Q: What does PBEsol give for NaScBi2O6 (R3) (-1.5% biaxial strain in the (0001) plane) (remark: without LO-TO splitting)?
A: The top optical phonon is 559 cm-1.

Task: estimate the HSE06 result for AlB4As5 (R3m).
Answer: calculated smallest direct gap 1.625 eV

Q: What does MACE-MPA-0 (machine-learned potential) give for HfCo2ZnGe2 (P-3m1)?
A: The energy of formation is -0.33 eV/atom.

Task: estimate the LDA result for V3Al (P4/mmm).
Answer: volume 13.1 Å³/atom

Q: What does PBEsol give for KSc2FeO6 (R-3) (remark: without LO-TO splitting)?
A: The top optical phonon is 730 cm-1.

Task: estimate the PBEsol result for CsK3Ag2Sb2 (Pm).
Answer: transverse speed of sound in a polycrystal 1.394 km/s and elastic Debye temperature 141.7 K

Q: What does r2SCAN give for Ti2Ru2C3 (C2/m)?
A: The mean distance from the Ru site to its 4 nearest neighbours is 2.041 Å.

Q: What does r2SCAN give for Na2LaBiS4 (P2/m) (+0.5% uniaxial strain along [100])?
A: The longest distance from La to its first shell of neighbours is 2.896 Å and the mean transverse strain is -0.101 %.

Q: What does PET-MAD-S 1.6+D3(BJ) (machine-learned potential) give for CsHg2InSe4 (I222)?
A: The energy of formation is -0.70 eV/atom.

Task: estimate the GFN1-xTB (tight binding) result for B2NP (P-4m2).
Answer: bulk modulus 235 GPa

Q: What does rVV10 give for Hf2TiS6 (P-3m1) (+2% biaxial strain in the (0001) plane)?
A: The energy relative to the unstrained cell is 8.325 meV/atom and the mean in-plane stress, positive in tension is 2.973 GPa.

Q: What does LDA give for GaBP2 (P3m1)?
A: The calculated band gap is 0.32 eV.

Q: What does PET-OMAD-S (machine-learned potential) give for LaPd4Zn (F-43m)?
A: The elastic constant C11 is 162.7 GPa, the elastic constant C12 is 106.3 GPa and the elastic constant C44 is -5.63 GPa.

Q: What does r2SCAN give for Ca2CuPtN (P4/mmm)?
A: The density of states within about 0.2 eV of the Fermi level is 0.117 states/eV per atom, the shear modulus (Hill average) is 49.45 GPa, the Young's modulus (Hill average) is 125.0 GPa, the elastic constant C11 is 154.6 GPa, the elastic constant C12 is 37.23 GPa and the elastic constant C13 is 47.15 GPa.

Task: estimate the r²SCAN+rVV10+SOC result for SrLaAu2P2 (P-3m1) (-2.4% uniaxial strain along [11-20]).
Answer: density of states within about 0.2 eV of the Fermi level 0.327 states/eV per atom, energy relative to the unstrained cell 5.927 meV/atom and uniaxial stress, positive in tension -3.547 GPa

Task: estimate the r2SCAN result for B4PAs2Sb (Pmm2) (+1% biaxial strain in the (100) plane).
Answer: lattice constant a 3.407 Å, lattice constant b 3.453 Å, lattice constant c 9.820 Å, density 4.970 g/cm³, mean distance to the nearest neighbour 2.081 Å and shortest distance from P to its first shell of neighbours 2.031 Å

Q: What does r2SCAN give for RbBiTe2 (R-3m)?
A: The energy of formation is -0.73 eV/atom.

Q: What does RPA@r²SCAN give for Mg2PtPd (Cmmm)?
A: The energy of formation is -0.82 eV/atom.

Q: What does HISS give for B20 PtAl (P213) (+3.6% uniaxial strain along [111])?
A: The calculated band gap is 0.00 eV.
Experiment gives unstrained PtAl (cubic chiral B20 (FeSi type), P213) a band gap of 0 eV (metallic, no gap).

Q: What does PBEsol give for ZrRhBi (F-43m) (+2% biaxial strain in the (001) plane)?
A: The calculated band gap is 0.91 eV.

Task: estimate the r2SCAN result for NbP2 (C2/m) (+3.6% uniaxial strain along [010], other dimensions held).
Answer: mean distance to the nearest neighbour 2.478 Å, shortest distance from P to its first shell of neighbours 2.204 Å and longest distance from P to its first shell of neighbours 2.955 Å

Task: estimate the PET-OMAD-S (machine-learned potential) result for Mg3Zn2SeTe4 (R3m).
Answer: bulk modulus 40 GPa

Task: estimate the AM05 result for CaCdZn3Se5 (Imm2).
Answer: hole mass (harmonic mean over directions) 0.794 m_e

Q: What does HSE06 give for ScAlSi (I41md)?
A: The calculated band gap is 0.00 eV.

Q: What does r²SCAN+D3(BJ)-ATM+SOC give for MgHfCu2Ga2 (P-3m1)?
A: The energy of formation is -0.34 eV/atom.

Q: What does PET-OMat-S (machine-learned potential) give for Ge3C (R-3m)?
A: The bulk modulus is 69 GPa.

Q: What does r²SCAN+D3(BJ) give for As4Se5 (P21/m) (at 3 GPa)?
A: The lattice constant a is 7.171 Å, the lattice constant b is 7.835 Å, the lattice constant c is 8.032 Å, the density is 5.210 g/cm³, the mean distance to the nearest neighbour is 2.387 Å and the shortest distance from As to its first shell of neighbours is 2.378 Å.

Task: estimate the SevenNet-0 (machine-learned potential) result for TaGa2Al3 (P-4m2).
Answer: bulk modulus 89 GPa

Q: What does HSE06 give for CoGe2 (Cmce) (+3% biaxial strain in the (100) plane)?
A: The calculated band gap is 0.00 eV.
As measured, unstrained CoGe2 (phase not stated) has a band gap of 0 eV (metallic, no gap).

Task: estimate the r²SCAN+SOC result for GaAl4N5 (I-4) (remark: doubtful: it includes the strain energy of another functional's geometry).
Answer: energy of formation -1.41 eV/atom

Task: estimate the PBEsol result for YCuOSe (P4/nmm).
Answer: volume 15.8 Å³/atom

Q: What does LDA give for MgHgTe2 (I-42d) (remark: doubtful: it includes the strain energy of another functional's geometry)?
A: The energy of formation is -0.45 eV/atom.